Calculated properties

According to DFT-HSE06, Sr2InOsO6 (space group P21/c) has a computed band gap E_g of 2.5 eV.
At the DFT-r2SCAN level, TlLi3 (space group Pm-3m) shows a formation enthalpy of -0.2 eV per atom.
At the r²SCAN+rVV10 level, LaI2 (space group I4/mmm) shows a ρ_calc of 6.01 g cm⁻³, a decomposition energy (negative if stable) of 9 meV atom⁻¹, a crystal binding energy relative to isolated atoms of 4.02 eV per atom and a density of states at the Fermi level of 0.38 per eV per atom.
According to r²SCAN+U, FeCrO4 (space group I41md) (remark: the magnetic order is undecided) has a highest magnetic moment on any atom of 3.63 μ_B, a magnetic polarization J of 1.21 T, an abs((N_↑ − N_↓)/(N_↑ + N_↓)) at E_F of 100 % and an energy gain of the FM state over the most stable alternative spin configuration of 2 meV per magnetic atom.
At the r²SCAN+rVV10 level, Ti2Sc3K3O10 (space group Cmcm) shows a ρ_calc of 3.27 g cm⁻³, a decomposition energy (negative if stable) of 43 meV atom⁻¹ and a crystal binding energy relative to isolated atoms of 6.21 eV per atom.
According to r²SCAN+rVV10, Hf8B3Te6 (space group R-3m) has a formation enthalpy of -0.8 eV per atom.
At the DFT-r2SCAN level, BiPbO2F (space group Pm) shows a ρ_calc of 8.48 g cm⁻³, a decomposition energy (negative if stable) of 23 meV atom⁻¹ and a crystal binding energy relative to isolated atoms of 3.98 eV per atom.
At the r²SCAN+rVV10 level, InTlF2 (space group P21/m) shows a ρ_calc of 7.42 g cm⁻³ and a crystal binding energy relative to isolated atoms of 3.59 eV per atom.
At the DFT-r2SCAN level, RhMnTi2 (space group P4/mmm) (no spin) shows a formation enthalpy of -0.6 eV per atom.
According to r²SCAN+U+rVV10, cubic rubidium hexafluoromanganate(IV) (remark: the magnetic order is undecided) has a highest magnetic moment on any atom of 2.50 μ_B, a magnetic polarization J of 0.24 T and an energy gain of the FM state over the most stable alternative spin configuration of 0.0 meV per magnetic atom.
At the DFT-r2SCAN level, Zn2AuPd2Sr (space group Imma) shows a net magnetization of 0.0 Bohr magnetons per atom.
At the DFT-r2SCAN level, Be2ZnN2 (space group P-3m1) shows a volume per atom of 8 Å^3/atom.
At the r²SCAN+rVV10 level, V2MoO8 (space group Cmm2) shows a volume per atom of 13 Å^3/atom. In experiments on it, the volume is 13.18 Å³/atom (diffraction).
According to DFT-HSE06, SrC2O5 (space group C2) has a net magnetization of 0.0 Bohr magnetons per atom.
At the DFT-HSE06 level, TlF3 (thallium(III) fluoride) (space group Fm-3m) shows a formation enthalpy of -1.4 eV per atom. Measurements on TlF3 (Pnma) find a formation enthalpy of -573.2 kJ/mol (298 K).
According to DFT-r2SCAN, RuCoLaAs2 (space group Cccm) has a volume per atom of 18 Å^3/atom.